First-principles data

wurtzite CdSe (P6_3mc, hexagonal)
functional: HSE06 hybrid DFT
lattice parameter along the a axis: 4.350 Å
unit-cell parameter c: 7.088 Å
experiment: a = 4.298, c = 7.015 Å

monoclinic PbTi3O7 (P2_1/m, monoclinic), Sc_Ti center (site 3 of 3), 1 in 12
functional: r2SCAN meta-GGA
lattice parameter along the a axis: 6.632 Å
cell length b: 3.803 Å
unit-cell parameter c: 10.78 Å
average distance from the dopant site to its 6 nearest neighbors: 2.089 Å
volume change per atom: 0.650 %

hexagonal Hf6MnAs2 (P-62m, hexagonal)
functional: r2SCAN meta-GGA
lattice parameter along the a axis: 7.370 Å
unit-cell parameter c: 3.641 Å

orthorhombic MoRu5 (Amm2, orthorhombic)
functional: r2SCAN meta-GGA
lattice parameter along the a axis: 4.302 Å
cell length b: 2.725 Å
unit-cell parameter c: 14.15 Å

Rb2CdSn (Cmcm)
functional: r2SCAN meta-GGA
lattice parameter along the a axis: 11.44 Å
cell length b: 8.749 Å
unit-cell parameter c: 6.714 Å

stannite Cu2ZnGeS4 (I-42m, tetragonal), Ga_Cu center, 1 in 10
functional: r2SCAN meta-GGA
lattice parameter along the a axis: 5.342 Å
unit-cell parameter c: 10.67 Å
average distance from the dopant site to its 4 nearest neighbors: 2.296 Å
volume change per atom: 2.760 %

tetragonal In2GaAlP4 (P-4m2, tetragonal)
functional: r2SCAN meta-GGA
lattice parameter along the a axis: 4.009 Å
unit-cell parameter c: 11.39 Å

C15 TiCo2 (Fd-3m, cubic), Cd_Ti center, 1 in 8
functional: r2SCAN meta-GGA
lattice parameter along the a axis: 6.599 Å
average distance from the dopant site to its 16 nearest neighbors: 2.800 Å
volume change per atom: 0.946 %

Ba2MnO3 (C2/c), F substituting for O (site 2 of 4), 1 in 12
functional: HSE06 hybrid DFT
remark: not the ground state
lattice parameter along the a axis: 5.816 Å
cell length b: 11.77 Å
unit-cell parameter c: 12.73 Å
mean separation between the doped site and its nearest neighbour (NN): 2.566 Å
volume change per atom: 0.704 %

hexagonal MnGe (P6/mmm, hexagonal)
functional: r2SCAN meta-GGA
lattice parameter along the a axis: 5.074 Å
unit-cell parameter c: 4.089 Å
density: 6.970 g/cm^3
mean distance to the closest neighbouring atom: 2.519 Å
minimum atomic pair distance r_min: 2.515 Å

hexagonal VSe (P6_3/mmc, hexagonal), Rh_V center, 1 in 18
functional: r2SCAN meta-GGA
remark: not the ground state
lattice parameter along the a axis: 3.797 Å
unit-cell parameter c: 6.124 Å
average distance from the dopant site to its 8 nearest neighbors: 2.760 Å
volume change per atom: -0.898 %

wurtzite ZnS (P63mc), B substituting for Zn, 1 in 18
functional: r2SCAN meta-GGA
lattice parameter along the a axis: 3.789 Å
unit-cell parameter c: 6.179 Å
average distance from the dopant site to its 4 nearest neighbors: 2.005 Å
volume change per atom: -1.958 %

trigonal Hf3TiSe4Te4 (P3m1, trigonal)
functional: r2SCAN+D3(BJ)
lattice parameter along the a axis: 3.806 Å
unit-cell parameter c: 25.88 Å

shcherbinaite (V2O5), P_O center (2-fold site), 1 in 20
functional: r2SCAN meta-GGA
lattice parameter along the a axis: 3.576 Å
cell length b: 11.86 Å
unit-cell parameter c: 4.261 Å
average distance from the dopant site to its 2 nearest neighbors: 2.368 Å
volume change per atom: 2.823 %

In6Al2P5As3 (P1), Sn substituting for P (site 3 of 5), 1 in 10
functional: r2SCAN meta-GGA
lattice parameter along the a axis: 4.136 Å
cell length b: 7.227 Å
unit-cell parameter c: 14.61 Å
average distance from the dopant site to its 4 nearest neighbors: 2.749 Å
volume change per atom: 2.036 %

rhombohedral NaLiSn2Br6 (R3, rhombohedral), Sb_Sn center (site 1 of 2), 1 in 6
functional: r2SCAN meta-GGA
lattice parameter along the a axis: 7.434 Å
unit-cell parameter c: 20.30 Å
average distance from the dopant site to its 6 nearest neighbors: 3.072 Å
volume change per atom: -0.280 %